Simulation summary

compound & space group & system & theory & remark & result & measured \\
\hline
BeZn2S3 & R3m, rhombohedral & - & LDA & doubtful: it includes the strain energy of another functional's geometry & formation enthalpy -0.95 eV per atom & - \\
Ba2Sr2P2O & I4/mmm & +1% biaxial strain in the (001) plane & r2SCAN & - & cell volume per atom 28.9 Å^3/atom & - \\
ScFeO3 & Amm2, orthorhombic & constrained to the TiFeO3 lattice & mBEEF & - & calculated VBM–CBM gap 0.39 eV & - \\
gamma-tellurium(IV) oxide & P212121, orthorhombic & uniaxial strain ε = -3.6% along [100] & revPBE0 & - & calculated VBM–CBM gap 4.98 eV & unstrained TeO2 (amorphous): optical gap = 3.79 eV (UV optical absorption) \\
MgIn2TiO6 & R3, rhombohedral & - & r2SCAN & - & cell volume per atom 11.4 Å^3/atom & - \\
Li2HgSe2 & I4/mmm, tetragonal & - & PBEsol & - & lowest zone-centre optic mode frequency (negative when imaginary) -42.78 1/cm & - \\
zirconium monogermanide (ZrGe) & Fm-3m, cubic & - & PBEsol & - & density of states within about 0.2 eV of the Fermi energy 0.251 states/eV per atom; ⟨v_F⟩ 4.680 10⁵ m/s; VRH shear modulus G 50.42 GPa; VRH Young's modulus 132.7 GPa; C11 289.1 GPa; C12 35.76 GPa & - \\
CsZn2BO3Cl2 & R32 & -1.5% biaxial strain in the (0001) plane, other dimensions held & SevenNet-0 (machine-learned potential) & - & total energy per atom referenced to zero strain 3.648 meV atom⁻¹; avg. in-plane stress (+ = tension) -1.666 GPa & - \\
IrCuSn4 & P4/mmm, tetragonal & - & r2SCAN & - & formation enthalpy -0.10 eV per atom & - \\
Ba3Sn2O7 & Cmmm, orthorhombic & +2% (001) biaxial strain & DD-RSH-CAM & - & calculated smallest valence-to-conduction band gap at the same k-point 4.796 eV & - \\
Na2AuCuSe2 & C2/m & - & PBEsol & - & cell volume per atom 25.1 Å^3/atom & - \\
Ca2RhCuGa & Imm2 & at 2 GPa & HSE06 & - & cell volume per atom 20.4 Å^3/atom & - \\
LaPd2Al & Pmmn, orthorhombic & - & HSE06 & doubtful & density of states within about 0.2 eV of the Fermi energy 0.411 states/eV per atom & - \\
ordered Al0.75Ga0.25P0.5As0.25Sb0.25 & Pmm2, orthorhombic & - & PBEsol+D3(BJ)-ATM+SOC & - & maximum zone-centre vibrational frequency of the computational cell 418.9 1/cm; mixing enthalpy with respect to Pmm2 Ga4P2AsSb and Pmm2 Al4P2AsSb 11.25 meV atom⁻¹ & - \\
Ti4PbGe & P-6m2, hexagonal & - & MACE-MPA-0 (machine-learned potential) & - & cell volume per atom 17.4 Å^3/atom & - \\
zinc-blende scandium mononitride & - & - & SevenNet-0 (machine-learned potential) & - & cell volume per atom 14.7 Å^3/atom & ScN (Fm-3m): volume = 11.46 Å³/atom (diffraction) \\